| Compound | Space group | Case | experimental value | Theory | Remark | Result |
|---|---|---|---|---|---|---|
| BiHSrZn | P3m1 | (11-20) surface, t_film = 6.7 Å | - | r2SCAN+D4 | - | ionization potential 4.3 eV |
| t-Se | - | substitutional manganese impurity, x_Mn = 3.7% | - | HSE06 hybrid DFT | doubtful: the moment doesn't fit the electron count, so bands are partly filled on this k-mesh | calculated E_gap (HOMO-LUMO) 0.000 eV; net spin magnetic moment per cell 3.5 μ_B; largest atomic spin magnetic moment 4.004 μ_B |
| IrPTe | Pmn2_1 | (010) surface, t_film = 4.9 Å | - | sX-LDA | doubtful: it includes the strain energy of another functional's geometry | E_surf 1.5 J m-2 |
| C3Ge2Si3 | Amm2 | neutral vacancy on the silicon sublattice (3-fold site), 32-atom host supercell | - | DFT (PBEsol) | - | mean outward relaxation of the nearest neighbours around the defect -0.033 Å; maximum displacement of a host atom from its unrelaxed position 2.038 Å |
| AlPt2Y | P6_3/mmc | - | - | DFT (PBEsol) | without LO-TO splitting | top zone-centre optical mode 305 cm⁻¹ |
| Al4As7In3 | Cm | neutral hydrogen interstitial, 42-atom host supercell | - | r2SCAN meta-GGA | - | maximum displacement of a host atom from its unrelaxed position 0.566 Å |
| NaLiH2Se2 | Pnn2 | - | - | DFT (PBEsol) | - | heat of formation -0.6 eV per atom |
| HfZrSSe3 | Cm | - | - | PET-MAD-S 1.6+D3(BJ) (machine-learned potential) | - | lowest q = 0 optical phonon frequency ν_opt (minus sign if imaginary) 59.81 cm⁻¹ |
| PdTa5 | P4/mmm | neutral helium interstitial, 24 atoms per supercell, pure elements as reference | - | PET-OMat-S (machine-learned potential) | - | E_f 2.3 eV |
| zincblende GaN | - | - | GaN (P63mc): volume = 11.52 Å³/atom (diffraction) | DFT-LDA | - | average volume per atom 11 A^3/atom |
| Y2IrPt3Al4 | P-4m2 | - | - | BEEF-vdW | - | electronic density of states near the Fermi level (within about 0.4 eV) 0.553 states/eV per atom |
| Cl4F2KRb | P4/mmm | - | - | PET-MAD-S 1.6+D3(BJ) (machine-learned potential) | - | average volume per atom 25 A^3/atom |
| Cu3Sn | P6_3/mmc | nickel replacing tin, 1 out of 6 | - | DFT (PBEsol) | - | electronic density of states near the Fermi level (within about 0.4 eV) 0.345 states/eV per atom |
| MoRh2W | I4/mmm | neutral vacancy on the rhodium sublattice, 32 atoms per supercell, pure elements as reference | - | r2SCAN meta-GGA | - | E_f 3.6 eV |
| Cu4Ni2Y | - | thin film exposing the (101) face, thickness t ≈ 8 Å (ordered-cell indices), Ag substitution at the outermost Cu sites | - | HSE03 | - | electronic density of states near the Fermi level (within about 0.2 eV) 0.385 states/eV per atom |
| InLiO8Rh4 | F-43m | neutral hydrogen interstitial, 28 atoms per supercell, pure elements as reference | - | DFT (PBEsol) | - | E_f 0.8 eV |
| SbSc5Te4 | I4/m | (100) surface, t_film = 9.2 Å | - | HISS | doubtful: it includes the strain energy of another functional's geometry | E_surf 0.6 J m-2 |
| In2GaP2As | P-3m1 | neutral P vacancy, 24-atom cell | - | HSE06 hybrid DFT | - | electronic density of states near the Fermi level (within about 0.4 eV) 0.284 states/eV per atom |
| GaIn2Mg3 | Cmmm | - | - | r2SCAN meta-GGA | - | unit-cell parameter a 4.486 Å; b-axis lattice constant 13.39 Å; lattice constant c 8.514 Å; mass density 4.835 g/cc; mean NN distance 3.015 Å; shortest interatomic distance 2.943 Å |
| Ag4Cu | I4/m | - | - | OFR2 | - | electronic density of states near the Fermi level (within about 0.2 eV) 0.273 states/eV per atom |
| InTi5 | Cmmm | (010) surface, t_film = 12.5 Å | - | HSE12s | doubtful: it includes the strain energy of another functional's geometry | E_surf 2.3 J m-2 |
| Nb2Ta5 | I4/mmm | (001) surface, t_film = 11.5 Å | - | r2SCAN meta-GGA | - | workfunction 3.6 eV |
| In5Sc3 | Cmmm | - | - | HSE12s | - | electronic density of states near the Fermi level (within about 0.4 eV) 0.472 states/eV per atom |
| ReS6TaW | Cm | 2D form, 3-layer slab | - | rVV10 | doubtful | ionization potential 5.3 eV |